As measured, MnB2 (P6/mmm) has an ordered moment of 2.6 μB (powder, for Mn, neutron diffraction). GGA-PBE predicts that MnB₂ (manganese diboride) (P6/mmm) has a near-Fermi-level density of states (DOS, window half-width ≈ 0.4 eV) of 0.253 states/eV per atom and a largest local magnetic moment (spin contribution) of 2.234 μ_B. PET-OMat-S (machine-learned potential) predicts that neutral interstitial Zn in CaZnO₂ (P3m1) (36-atom cell, from the pure elements) has a formation energy E_f of 0.86 eV. r2SCAN+D3(BJ) predicts that Te-site P (site 3 of 3) in BiSb₃Se₃Te₃ (Cm) (1 in 9) has an a of 7.177 Å, a lattice constant b of 4.147 Å, a lattice parameter c of 20.10 Å, a mean distance between the dopant and its 3 nearest neighbours of 2.617 Å and an atomic volume change ΔΩ/Ω_0 of -2.034 %. GGA-PBEsol predicts that the (11-20) surface of GaAl3O6 (R-3) (9.7 Å film) has a specific surface energy of 1.71 J m⁻².